rhombohedral CaSrNI in R3m, #160, neutral vacant Sr site, 28-atom supercell | SOGGA | net magnetic moment of the simulation cell (spin only): 2 Bohr magnetons | largest atomic spin magnetic moment: 0.364 Bohr magnetons
hexagonal Sc5Ge3 in P6_3/mcm, #193, Hf replacing Sc (8-fold site), site fraction 1/20 | rev-vdW-DF2 | density of electronic states g(E) within roughly 0.4 eV on either side of the Fermi level: 0.708 states/eV per atom
tetragonal Ta2ZrN in P4/nmm, #129, (100) facet, slab thickness = 6.6 Å | r2SCAN meta-GGA | density of electronic states g(E) within roughly 0.2 eV on either side of the Fermi level: 0.755 states/eV per atom
orthorhombic ordered NbW1.5Mo0.5C3 in Pmm2, #25 | r2SCAN meta-GGA | lattice parameter a: 2.842 angstrom | length of lattice vector b: 2.957 angstrom | unit cell dimension c: 15.38 angstrom
cubic magnesium fluorozirconate, Nb replacing Zr, site fraction 1/4 | r2SCAN meta-GGA (remark: doubtful) | largest atomic spin magnetic moment: 0.612 Bohr magnetons
orthorhombic ordered Sr0.75Ca0.25O in Cmmm, #65, P replacing O (next to 2 Ca and 4 Sr), site fraction 1/16 | r2SCAN meta-GGA | net magnetic moment of the simulation cell (spin only): 1 Bohr magnetons | largest atomic spin magnetic moment: 0.577 Bohr magnetons
tetragonal RhVNb2 in P4_2/mmc, #131, W replacing vanadium, site fraction 1/8 | r2SCAN meta-GGA | density of electronic states g(E) within roughly 0.4 eV on either side of the Fermi level: 0.959 states/eV per atom
tetragonal SnAl2Te in I-42d, #122 | GGA-PBEsol | harmonic average of the effective mass of holes over crystal directions: 0.178 m_e | VRH shear modulus G: 23.14 GPa | E_VRH: 59.33 GPa | C11: 65.77 GPa | C12: 36.38 GPa | C13: 34.19 GPa
BaHfSn2O7 in C2 | HSE06 hybrid DFT | atomic volume: 16.1 Å3/atom
cubic cobalt diselenide (CoSe2) in Fd-3m, #227, (001) facet, slab thickness = 4.8 Å | v2-sregTM | density of electronic states g(E) within roughly 0.2 eV on either side of the Fermi level: 0.748 states/eV per atom
tetragonal Fe2LuSi2 in I4/mmm, #139, (100) facet, slab thickness = 5.8 Å | r2SCAN meta-GGA | density of electronic states g(E) within roughly 0.2 eV on either side of the Fermi level: 0.592 states/eV per atom | spin polarisation in the vicinity of the Fermi level: -7.00 % | largest atomic spin magnetic moment: 2.248 Bohr magnetons
Ag2CuIn4 in C2/m, (001) surface, 16.2 Å film | r2SCAN+rVV10+SOC | work function: 4.18 eV
monoclinic ordered Si0.5Ge0.375Sn0.125 in C2, #5, C replacing Sn, site fraction 1/6 | r2SCAN+SOC | ΔE_sub: 0.56 eV
Mg2PdGa3 in P63/mmc | r2SCAN+rVV10 | density of electronic states g(E) within roughly 0.4 eV on either side of the Fermi level: 0.239 states/eV per atom
tetragonal Tl2Pd in I4/mcm, #140, Cd replacing Pd, site fraction 1/8 | BEEF-vdW (remark: doubtful: it includes the strain energy of another functional's geometry) | ΔE_sub: 0.73 eV
orthorhombic WZrGe in Pnma, #62, (100) facet, slab thickness = 14.0 Å | HSEsol+SOC (remark: doubtful: it includes the strain energy of another functional's geometry) | surface energy: 3.29 J/m2
Ta3Nb4N7 in I4/mmm, B substituting for N (site 4 of 4), 7.14% B | HSE06 hybrid DFT | density of electronic states g(E) within roughly 0.4 eV on either side of the Fermi level: 0.319 states/eV per atom
orthorhombic ordered Sc3Al0.5Ga0.5O in Fmmm, #69 | WC | calculated energy band gap: 0.00 eV
triclinic GaPTe2Se2 in P1, #1 | r2SCAN meta-GGA | atomic volume: 30.5 Å3/atom
orthorhombic Cu4La2CaSi4 in Immm, #71 | HSE06 hybrid DFT | density of electronic states g(E) within roughly 0.4 eV on either side of the Fermi level: 0.326 states/eV per atom
orthorhombic MoNbV2S8 in Imm2, #44, Hf replacing vanadium, site fraction 1/4 | GGA-PBEsol (remark: doubtful: it includes the strain energy of another functional's geometry) | ΔE_sub: -0.62 eV
cubic OsAcRb2O6 in Fm-3m, #225, (110) facet, slab thickness = 12.3 Å | GGA-PBEsol | work function: 3.46 eV
tetragonal barium zirconium oxide (BaZrO3) in I4/mcm, #140 | HSE06 hybrid DFT | C11: 280.3 GPa | C12: 95.30 GPa | C13: 93.15 GPa | C33: 321.9 GPa
Ca2Au2AsSb in P3m1, neutral Sb vacancy, 24-atom cell | vdW-DF-cx | density of electronic states g(E) within roughly 0.4 eV on either side of the Fermi level: 0.129 states/eV per atom
CdGeN2 in Pna21, (010) surface, 10.3 Å film | r2SCAN meta-GGA | calculated energy band gap: 1.33 eV
monoclinic ordered PbSe0.4Te0.6 in C2/m, #12 | GGA-PBEsol | calculated largest energy gap near the Fermi level: 0.429 eV | calculated HOMO-LUMO energy gap ΔE_HL: 0.429 eV
monoclinic Bi2Sc3ZrLa4Sb2 in C2, #5 | HSE06 hybrid DFT | calculated energy band gap: 0.00 eV
orthorhombic In3Fe2Sr in Cmcm, #63, Ru replacing Fe, site fraction 1/8 | GGA-PBEsol (remark: not the ground state) | density of electronic states g(E) within roughly 0.4 eV on either side of the Fermi level: 0.838 states/eV per atom | spin polarisation in the vicinity of the Fermi level: -40.64 % | net magnetic moment of the simulation cell (spin only): 14.92 Bohr magnetons | largest atomic spin magnetic moment: 2.310 Bohr magnetons
W4C3 in I4/mmm, Si substituting for C (site 2 of 2), 1 in 15 | GGA-PBEsol | ΔE_sub: 3.20 eV
SnCo3Ge2 in P6/mmm, neutral Sn vacancy, 36-atom cell | SOGGA | density of electronic states g(E) within roughly 0.4 eV on either side of the Fermi level: 0.748 states/eV per atom | spin polarisation in the vicinity of the Fermi level: -18.77 % | net magnetic moment of the simulation cell (spin only): 2.679 Bohr magnetons | largest atomic spin magnetic moment: 0.503 Bohr magnetons
monoclinic ordered GeS0.25Se0.75 in P2_1/m, #11, 2D slab, 3 ML | HSE06 hybrid DFT | calculated energy band gap: 1.67 eV [expt.: GeS0.25Se0.75 (alloy, Pnma): band gap 1.27 eV (nanostructure, diffuse reflectance)]
RuCo2Ni2 in C2/m | r2SCAN meta-GGA | lattice parameter a: 8.395 angstrom | length of lattice vector b: 2.496 angstrom | unit cell dimension c: 6.191 angstrom | ρ: 9.844 g/cm³ | average nearest-neighbor distance: 2.461 angstrom | β (conventional cell): 119.0 °